Task: estimate the PBE result for tetragonal PbTiO3 (P4mm) (-1.5% uniaxial strain along [001]).
Answer: volume 14 A^3/atom
In the lab, unstrained PbTiO3 (P4mm) shows a volume of 12.62 Å³/atom (298 K, diffraction).

Q: What does PBE give for LaPd3B (Pm-3m) (at 4 GPa)?
A: The volume is 17 A^3/atom.
When LaPd3B (Pm-3m) at ambient pressure is measured, the volume is 15.13 Å³/atom (diffraction).

Q: What does r2SCAN give for orthorhombic ordered InP0.6As0.4 (Imm2)?
A: The volume is 27 A^3/atom.

Q: What does PBE give for KLaPdO3 (C2/m) (+0.8% biaxial strain in the (010) plane)?
A: The volume is 17 A^3/atom.
In experiments on unstrained KLaPdO3 (C2/m), the volume is 15.97 Å³/atom (294 K, diffraction).

Task: estimate the PBEsol result for rhombohedral ordered In0.75Al0.25P (R3m).
Answer: volume 24 A^3/atom

Task: estimate the revPBE result for ilmenite-type LiNbO3 (R-3).
Answer: volume 12 A^3/atom
Experiment gives it a volume of 11.26 Å³/atom (diffraction).

Q: What does PBEsol give for Cs2Pb2Cl3Br3 (P4mm) (at 1 GPa)?
A: The volume is 37 A^3/atom.

Task: estimate the PBEsol result for orthorhombic NaCdSb (Pnma).
Answer: volume 26 A^3/atom

Task: estimate the r2SCAN result for rhombohedral GaAlO3 (R3m).
Answer: volume 11 A^3/atom

Q: What does MACE-MPA-0 (machine-learned potential) give for cubic NaAg3Li4S4 (P-43m)?
A: The volume is 19 A^3/atom.

Task: estimate the PBE result for rhombohedral Sn3Si4Ge7 (R3m) (under biaxial strain of +1.5% in the (0001) plane).
Answer: volume 26 A^3/atom

Task: estimate the r2SCAN result for hexagonal close-packed Ti.
Answer: volume 17 A^3/atom
When it is measured, the volume is 17.66 Å³/atom (diffraction).

Task: estimate the LDA result for hexagonal MoSeTe (P-6m2) (under biaxial strain of -2% in the (0001) plane).
Answer: volume 21 A^3/atom

Q: What does MACE-MPA-0 (machine-learned potential) give for Mn6GaSn (P-6m2) (+0.8% uniaxial strain along [0001])?
A: The volume is 13 A^3/atom.

Q: What does PBEsol give for orthorhombic TiWO5 (Pmn2_1) (under biaxial strain of +1% in the (010) plane)?
A: The volume is 13 A^3/atom.

Task: estimate the revPBE result for hexagonal NaZn2 (P6/mmm).
Answer: volume 19 A^3/atom

Task: estimate the WC result for rhombohedral MgSnN2 (R3m) (under 7.5 GPa pressure).
Answer: volume 13 A^3/atom

Task: estimate the LDA result for rhombohedral YAlO3 (R-3c) ([0001] axis strained uniaxially by -3.6%).
Answer: volume 9 A^3/atom
Experimentally, unstrained YAlO3 (P63/mmc) has a volume of 12.34 Å³/atom (diffraction).

Q: What does PET-MAD-S 1.6+D3(BJ) (machine-learned potential) give for monoclinic WMoS2Se2 (Cm) ([010] axis strained uniaxially by -0.8%)?
A: The volume is 19 A^3/atom.

Task: estimate the MACE-MPA-0 (machine-learned potential) result for rhombohedral InGaZnO4 (R3m) ([11-20] axis strained uniaxially by -1%).
Answer: volume 12 A^3/atom

Q: What does PBE give for cubic Sc2AgAl (F-43m)?
A: The volume is 20 A^3/atom.

Q: What does r2SCAN give for orthorhombic Ta3VC4 (Pmmm)?
A: The volume is 11 A^3/atom.

Q: What does PET-OMAD-S+D3(BJ) (machine-learned potential) give for orthorhombic SeF4 (P2_12_12_1)?
A: The volume is 16 A^3/atom.

Q: What does PET-MAD-S 1.6 (machine-learned potential) give for monoclinic KAg3Se2 (C2/m) (under biaxial strain of +0.8% in the (010) plane)?
A: The volume is 24 A^3/atom.
Measurements on unstrained KAg3Se2 (C2/m) find a volume of 23.98 Å³/atom (diffraction).